formula; symmetry; system; theory; remark; volume [Å³/atom]; experiment
rhombohedral WS2; -; +2.4% [11-20] uniaxial strain; r²SCAN+D3(BJ); -; 18.2; unstrained WS2 (R3m): volume 17.74 Å³/atom (diffraction)
orthorhombic Na2AgI3; Immm; -; r²SCAN; -; 31.9; -
NaTl2NbSe4; I-42m; -; vdW-DF-cx; -; 28.8; -
monoclinic Ta4CN; C2/m; -; PBEsol; -; 13.4; -
InPO4; Cmmm; -; SevenNet-l3i5 (machine-learned potential); -; 10.3; InPO4 (Cmcm): volume 11.75 Å³/atom (diffraction)
orthorhombic MgZn3SeS2Te; Amm2; -; PBEsol; -; 22.9; -
AgCuHgGeSe4; I-4; -0.5% biaxial strain in the (100) plane; HISS; -; 24.5; -
tetragonal AuCu3; I4/mmm; -; HSE06; -; 13.5; AuCu3 (Pm-3m): volume 13.08 Å³/atom (diffraction)
BeCdSe2; Pmn21; -; r²SCAN+D3(BJ)-ATM; -; 22.0; -
tetragonal K2CsOBr; P4/mmm; -; GAM; -; 34.3; -
TiTaIr2; Pm; -; SG4; -; 15.4; -
orthorhombic NaLiCu2Br4; I222; -; HSEsol; doubtful: it relaxed to a cell whose proportions differ from the given one's by over 8%; 25.2; -
orthorhombic TaVSn; Imma; -; r²SCAN; -; 17.4; -
orthorhombic YScPt4Zn6; Immm; -; r²SCAN; -; 16.6; -
cubic Mg3Co4Si4; I-43m; -; MACE-MPA-0 (machine-learned potential); -; 14.9; -
layered LiNbO2; -; -; r²SCAN; -; 9.5; volume 9.66 Å³/atom (diffraction)
monoclinic BiGaO3; Cm; under biaxial strain of -1% in the (001) plane; AM05; -; 12.9; -
orthorhombic SrCaN12; F222; -; PBEsol; -; 13.8; -
Rb2Ra2SO2; C2/m; -; r²SCANh; -; 32.3; -
trigonal AlGaSi2O6; P31m; -; r²SCAN; -; 11.4; -
tetragonal RbKNb2O6; I4mm; -; PBEsol; -; 13.1; -
Hf2PtSe3STe2; Cm; -; SevenNet-l3i5+D3(BJ) (machine-learned potential); -; 24.3; -
rhombohedral Cs2PbSe2O8; R-3m; -; TM; -; 17.5; -
monoclinic InSbSeTe2; C2/m; -; r²SCAN+rVV10; -; 30.5; -